Calculations on tetragonal Na₂TaNbO₆ (P4/mmm) with DFT (PBE) yield an elastic constant C33 of 423.1 GPa, an elastic constant C44 of 76.82 GPa, a Poisson's ratio (Hill average) of 0.260, a longitudinal speed of sound in a polycrystal of 7.775 km/s, a transverse speed of sound in a polycrystal of 4.429 km/s and an elastic Debye temperature of 630.1 K.

With optB88-vdW, we obtain for HfSnTe4 (P-3m1) an elastic constant C33 of 27.53 GPa and an elastic constant C44 of 5.79 GPa.

Calculations on ScInN2 (P4/mmm) with DFT (PBE) yield an elastic constant C33 of 270.5 GPa and an elastic constant C44 of 126.1 GPa.

With DFT (PBE), we obtain for rhombohedral AlIn₂GaO₆ (R3) an elastic constant C33 of 261.7 GPa and an elastic constant C44 of 67.10 GPa.

With DFT (PBEsol), we obtain for tetragonal TaZrCu (I4mm) an elastic constant C33 of 234.5 GPa, an elastic constant C44 of 54.00 GPa, a Poisson's ratio (Hill average) of 0.395, a longitudinal speed of sound in a polycrystal of 4.198 km/s, a transverse speed of sound in a polycrystal of 1.748 km/s and an elastic Debye temperature of 229.3 K.

With DFT (PBEsol), we obtain for SiGe (P-3m1) an elastic constant C33 of 181.0 GPa, an elastic constant C44 of 46.47 GPa, a Poisson's ratio (Hill average) of 0.223, a Vickers hardness (empirical estimate) of 8.413 GPa, a longitudinal speed of sound in a polycrystal of 6.327 km/s and a transverse speed of sound in a polycrystal of 3.778 km/s.

With r2SCAN meta-GGA, we obtain for CSi7 (I-42m) an elastic constant C33 of 202.0 GPa, an elastic constant C44 of 102.6 GPa, a Poisson's ratio (Hill average) of 0.208, a Vickers hardness (empirical estimate) of 12.85 GPa, a longitudinal speed of sound in a polycrystal of 9.554 km/s and a transverse speed of sound in a polycrystal of 5.802 km/s.

Calculations on HgZnSSe (P3m1) with DFT (PBEsol) yield an elastic constant C33 of 114.0 GPa, an elastic constant C44 of 17.68 GPa, a Poisson's ratio (Hill average) of 0.349, a longitudinal speed of sound in a polycrystal of 3.698 km/s, a transverse speed of sound in a polycrystal of 1.781 km/s and an elastic Debye temperature of 207.0 K.

Calculations on LaZnSbS (P4/nmm) with DFT (PBE) yield an elastic constant C33 of 35.84 GPa, an elastic constant C44 of 10.84 GPa, a Poisson's ratio (Hill average) of 0.355, a longitudinal speed of sound in a polycrystal of 3.038 km/s, a transverse speed of sound in a polycrystal of 1.441 km/s and an elastic Debye temperature of 163.6 K.

With AM05, we obtain for rutile tin dioxide (P4₂/mnm) an elastic constant C33 of 376.8 GPa, an elastic constant C44 of 81.52 GPa and a Poisson's ratio (Hill average) of 0.305. Measurements on it find a C33 of 449.6 GPa (single crystal), a C44 of 103 GPa (single crystal, ultrasonic pulse superposition) and a Poisson's ratio of 0.29 (single crystal, Voigt-Reuss-Hill average of ultrasonic elastic constants).

Calculations on PbSi4Ge5 (I-4m2) with GFN1-xTB (tight binding) yield an elastic constant C33 of 100.7 GPa, an elastic constant C44 of 36.15 GPa, a Poisson's ratio (Hill average) of 0.305, a longitudinal speed of sound in a polycrystal of 4.905 km/s, a transverse speed of sound in a polycrystal of 2.598 km/s and an elastic Debye temperature of 296.8 K.

With r2SCAN meta-GGA, we obtain for KLaHf2O6 (P4/mmm) an elastic constant C33 of 381.7 GPa, an elastic constant C44 of 82.28 GPa, a Poisson's ratio (Hill average) of 0.266, a longitudinal speed of sound in a polycrystal of 6.455 km/s, a transverse speed of sound in a polycrystal of 3.644 km/s and an elastic Debye temperature of 504.3 K.

Calculations on trigonal In₃AlP₄ (P3m1) with DFT (PBEsol) yield an elastic constant C33 of 141.9 GPa, an elastic constant C44 of 27.97 GPa, a Poisson's ratio (Hill average) of 0.293, a Vickers hardness (empirical estimate) of 5.143 GPa, a longitudinal speed of sound in a polycrystal of 5.218 km/s and a transverse speed of sound in a polycrystal of 2.824 km/s.

With DFT (PBEsol), we obtain for rhombohedral Sc₂GaAlO₆ (R3) (at the lattice parameters of In₂GaAlO₆) an elastic constant C33 of 258.4 GPa, an elastic constant C44 of 71.88 GPa, a Poisson's ratio (Hill average) of 0.283, a longitudinal speed of sound in a polycrystal of 7.913 km/s, a transverse speed of sound in a polycrystal of 4.352 km/s and an elastic Debye temperature of 652.0 K.

Calculations on rhombohedral InAlO₃ (R3m) with DFT (PBEsol) yield an elastic constant C33 of 324.1 GPa, an elastic constant C44 of 105.2 GPa, a Poisson's ratio (Hill average) of 0.304, a longitudinal speed of sound in a polycrystal of 7.390 km/s, a transverse speed of sound in a polycrystal of 3.920 km/s and an elastic Debye temperature of 587.7 K.

Calculations on tetragonal MgZnCl₄ (P4̄m2) with DFT-LDA yield an elastic constant C33 of 32.78 GPa, an elastic constant C44 of 5.77 GPa and a Poisson's ratio (Hill average) of 0.403.

Calculations on Pb3S2Se (P-3m1) with DFT (PBEsol) yield an elastic constant C33 of 82.57 GPa, an elastic constant C44 of 49.73 GPa, a Poisson's ratio (Hill average) of 0.266, a longitudinal speed of sound in a polycrystal of 3.546 km/s, a transverse speed of sound in a polycrystal of 2.002 km/s and an elastic Debye temperature of 222.1 K.

Calculations on chalcopyrite LiInSe2 (I-42d) with DFT (PBE) yield an elastic constant C33 of 45.94 GPa, an elastic constant C44 of 20.60 GPa, a Poisson's ratio (Hill average) of 0.304, a longitudinal speed of sound in a polycrystal of 3.383 km/s, a transverse speed of sound in a polycrystal of 1.796 km/s and an elastic Debye temperature of 199.0 K. Experiment gives LiInSe2 (Pna21) a Debye temperature of 265 K (calorimetric, adiabatic microcalorimetry from 2 K).

With DFT (PBEsol), we obtain for HfZrS4 (I-4m2) an elastic constant C33 of 45.46 GPa, an elastic constant C44 of 21.17 GPa, a Poisson's ratio (Hill average) of 0.251, a longitudinal speed of sound in a polycrystal of 4.609 km/s, a transverse speed of sound in a polycrystal of 2.656 km/s and an elastic Debye temperature of 309.6 K.

With DFT-LDA, we obtain for AlN (aluminum nitride) an elastic constant C33 of 374.5 GPa, an elastic constant C44 of 115.5 GPa, a Poisson's ratio (Hill average) of 0.249, a Vickers hardness (empirical estimate) of 18.68 GPa, a longitudinal speed of sound in a polycrystal of 10.54 km/s and a transverse speed of sound in a polycrystal of 6.092 km/s. Experiment gives AlN (P63mc) a C33 of 389 GPa (wurtzite, 298 K), a C44 of 118 GPa (hexagonal, single crystal, 298 K), a Poisson's ratio of 0.23 (wurtzite, ceramic), a Knoop hardness of 1230 kgf/mm² (hexagonal, load 1 kgf), a longitudinal speed of sound of 10400 m/s (single crystal, thickness extensional mode) and a transverse speed of sound of 6.396 km/s (single crystal, average of measured single-crystal elastic constants).

With DFT-LDA, we obtain for tetragonal PbSnO₂ (P4mm) an elastic constant C33 of 34.33 GPa, an elastic constant C44 of 24.45 GPa and a Poisson's ratio (Hill average) of 0.277.

With optB88-vdW, we obtain for 1T-platinum disulfide (at the lattice parameters of PtSe₂) an elastic constant C33 of 3.88 GPa and an elastic constant C44 of 14.19 GPa.

With r2SCAN meta-GGA, we obtain for trigonal AlGa₂P₃ (P3m1) (at the lattice parameters of AlGa₂As₃) an elastic constant C33 of 130.4 GPa, an elastic constant C44 of 44.82 GPa, a Poisson's ratio (Hill average) of 0.138, a longitudinal speed of sound in a polycrystal of 6.100 km/s, a transverse speed of sound in a polycrystal of 3.952 km/s and an elastic Debye temperature of 455.1 K.

With DFT (PBE), we obtain for trigonal YInN₂ (P3m1) an elastic constant C33 of 119.1 GPa, an elastic constant C44 of 41.36 GPa, a Poisson's ratio (Hill average) of 0.344, a longitudinal speed of sound in a polycrystal of 5.350 km/s, a transverse speed of sound in a polycrystal of 2.606 km/s and an elastic Debye temperature of 338.0 K.